Simulation summary

Compound  Space group  Functional  Result  expt.
ordered Hg₀.₅Zn₀.₅Se  No. 156  DFT (PBEsol)  unit-cell parameter a 4.139 angstrom; unit-cell edge length c 6.871 angstrom; calculated density 6.905 g/cm^3; mean NN distance 2.499 angstrom  -
BaCl₂  No. 62  DFT (PBEsol)  unit-cell parameter a 7.761 angstrom; b-axis lattice constant 4.675 angstrom; unit-cell edge length c 9.331 angstrom; calculated density 4.085 g/cm^3; mean NN distance 3.079 angstrom; minimum first-shell distance around Cl 3.030 angstrom  a = 7.878, b = 4.736, c = 9.436 Å (polycrystal, 295 K, X-ray diffraction, on the paper's own axes), density 3.856 g/cm³ (α)